Calculated properties

1. As2S5 in Fdd2: diffusion Monte Carlo on cohesion (with LDA's fixed nodes) DMC atomization energy per atom 2.92 eV atom⁻¹
2. Mg3Si9B36C in R3m: HSE06 calculated direct band gap 1.64 eV
3. Co2ZnZr2 in P4/mbm, (111) facet: r2SCAN work function φ 3.87 eV
4. Ag3K3Sb2 in R-3m: HSE06 calculated direct band gap 1.66 eV
5. full-Heusler AuBiSr2: HSE06 calculated bandgap 0.65 eV
6. CdCu2GeSSe3 in Cm: a photovoltaic cell's simulation (drift-diffusion, with HSE06's gap and AMSET on r²SCAN's bands) monochromatic cell efficiency η at 520 nm 23.9 %, fill factor under 520 nm laser illumination 79 %, short-circuit current per unit incident power under 520 nm laser illumination 416 mA/W, open-circuit voltage (V_OC) at a laser wavelength of 520 nm 0.73 V
7. SrCoSbO5 in P21/c: r2SCAN largest atom-resolved magnetic moment 1.67 Bohr magnetons, saturation magnetisation μ_0M_s 0.00 T, energy change from FM to the most stable non-FM ordering -1.5 meV per magnetic atom
8. N5ScTi4 in Immm, (010) facet: r2SCAN surface energy per unit area 1.45 J/m2
9. GaNiV6 in Pm-3: r2SCAN mass per unit volume 6.92 g/cm³, decomposition energy (negative if stable) 38 meV/atom, density of states at the Fermi level 1.06 per eV per atom
10. Cs2Li3Br5 in C2/m: r²SCAN+rVV10 bulk modulus 18 GPa
11. MgMnO3 in R-3: r²SCAN+U onset voltage of reduction relative to lithium 3.25 V, gravimetric lithium storage capacity in the initial reduction step 53 mAh/g
12. FeIn2Li3O6 in C2/m: HSE06 calculated direct band gap 3.70 eV, mass per unit volume 5.39 g/cm³, decomposition energy (negative if stable) 43 meV/atom
13. Nb2InC MAX phase in P63/mmc: the RPA on formation and cohesion (on r²SCAN's orbitals) (remark: from fcc In) formation energy from exact exchange plus RPA correlation (EXX+RPA) -0.53 eV atom⁻¹
14. TiMn2B4 in Immm: PBEsol+DMFT at 600 K with a fixed double counting, paramagnetic band gap of the paramagnetic state from DMFT 0.0 eV, highest DMFT-calculated instantaneous local moment along the quantization axis 2.46 Bohr magnetons, largest long-lived local moment along one axis in paramagnetic DMFT 1.67 Bohr magnetons
15. double perovskite strontium yttrium tantalate: r2SCAN bulk modulus 150 GPa
16. In3GaO6 in Ia-3: derived from G0W0@HSE06 E_g(G0W0) − E_g(HSE06) 0.80 eV
17. BLaNiPt3 in P6/mmm: r2SCAN mass per unit volume 13.87 g/cm³, cohesive energy per atom 6.07 eV atom⁻¹, density of states at the Fermi level 0.37 per eV per atom
18. MnNi7 in Fm-3m, (331) facet: r2SCAN surface energy per unit area 2.38 J/m2
19. ThMgC in P4/nmm: r2SCAN average volume per atom 20.4 A^3/atom
20. NTi2Zn in Cmcm: r2SCAN enthalpy of formation -1.18 eV atom⁻¹
21. AlCMn2 in P63/mmc: r²SCAN+DMFT at 600 K with a fixed double counting, paramagnetic band gap of the paramagnetic state from DMFT 0.0 eV, highest DMFT-calculated instantaneous local moment along the quantization axis 2.24 Bohr magnetons
22. AsInTe3 in Cm: r²SCAN+rVV10 calculated direct band gap 0.91 eV
23. Ti4In2C in Pnnm: r2SCAN largest atom-resolved magnetic moment 0.45 Bohr magnetons, saturation magnetisation μ_0M_s 0.00 T, absolute spin polarisation at the Fermi level 0.00 %, energy change from FM to the most stable non-FM ordering -10 meV per magnetic atom
24. Fe2Ir in Cmcm: r2SCAN bulk modulus 221 GPa
25. ordered CdSnAs1.5P0.5 in C2: HSE06 calculated direct band gap 0.45 eV, calculated band gap with SOC 0.38 eV, mass per unit volume 5.40 g/cm³, decomposition energy (negative if stable) 2 meV/atom
26. Ba2CrO4 in P21/c: r2SCAN bulk modulus 65 GPa
27. CHf4N3 in R-3m: r2SCAN enthalpy of formation -1.72 eV atom⁻¹
28. beta-gallium oxide: derived from the RPA on formation and cohesion (on r²SCAN's orbitals) random-phase approximation (RPA) formation energy E_f normalized per O atom -3.58 eV
29. In2Si2O7 (indium disilicate) in C2/m: AFQMC on cohesion (against r²SCAN) AFQMC correction to E_coh 0.03 eV atom⁻¹
30. chalcopyrite magnesium silicon arsenide in I-42d: HSE06 calculated bandgap 1.81 eV; vs measured: band gap 1.83 eV
31. AsGePZn in I212121, (012) facet: r2SCAN surface energy per unit area 0.82 J/m2
32. Fe4MnSi2V in R-3m: r2SCAN magnetic moment per atom 0.50 μB/atom